r2SCAN run on Al3 Cu1 Ru2 in P2/m, #10 finished: cell parameter a = 4.128 Å, lattice parameter b = 3.051 Å, c-axis length = 6.574 Å, ρ_calc = 7.319 g/cm3, mean nearest-neighbor separation = 2.537 Å, average bond length from Cu to its 14 closest atoms = 2.744 Å
r2SCAN run on Mg2RuGa3 in R-3m, -3% biaxial strain in the (0001) plane finished: cell parameter a = 5.078 Å, c-axis length = 12.63 Å, ρ_calc = 6.337 g/cm3, mean nearest-neighbor separation = 2.676 Å, shortest Ga nearest-neighbour distance = 2.539 Å, longest Ga bond length in the first coordination shell = 3.036 Å
r2SCAN run on chalcostibite copper antimony disulfide finished: cell parameter a = 6.083 Å, lattice parameter b = 3.792 Å, c-axis length = 14.56 Å, ρ_calc = 4.933 g/cm3, mean nearest-neighbor separation = 2.328 Å, shortest S nearest-neighbour distance = 2.283 Å; vs experiment: a = 6.021, b = 3.802, c = 14.501 Å (orthorhombic chalcostibite, powder XRD, on the paper's own axes), density = 4.95 g/cm³ (chalcostibite, natural mineral)
r2SCAN run on Al3 Cd3 O2 S1 Sb3 in Cm, #8 finished: cell parameter a = 7.179 Å, lattice parameter b = 12.46 Å, c-axis length = 6.840 Å, ρ_calc = 4.897 g/cm3, mean nearest-neighbor separation = 2.212 Å, conventional unit-cell parameter β = 110.1 deg
r2SCAN run on S1 Se2 Zn3 in I-4m2, #119 finished: cell parameter a = 3.940 Å, c-axis length = 16.71 Å, ρ_calc = 4.943 g/cm3, mean nearest-neighbor separation = 2.400 Å, shortest S nearest-neighbour distance = 2.359 Å, longest S bond length in the first coordination shell = 2.359 Å
HSE06 run on La1 O4 Sc1 in Cm, #8 finished: cell parameter a = 6.637 Å, lattice parameter b = 3.810 Å, c-axis length = 6.190 Å, ρ_calc = 5.307 g/cm3, mean nearest-neighbor separation = 1.918 Å, average bond length from Sc to its 8 closest atoms = 2.317 Å
HSE06 run on Ag2 Cd1 Se4 Si1 in I-42m, #121, under uniaxial strain of +1% in the [001] direction finished: cell parameter a = 5.819 Å, c-axis length = 12.28 Å, ρ_calc = 5.367 g/cm3, mean nearest-neighbor separation = 2.434 Å, shortest Se nearest-neighbour distance = 2.291 Å, longest Se bond length in the first coordination shell = 2.688 Å
r2SCAN run on CsRbInGaO4 in I-4, at 3 GPa finished: cell parameter a = 6.030 Å, c-axis length = 7.816 Å, ρ_calc = 5.456 g/cm3, mean nearest-neighbor separation = 2.134 Å, shortest Cs nearest-neighbour distance = 2.879 Å, longest Cs bond length in the first coordination shell = 2.879 Å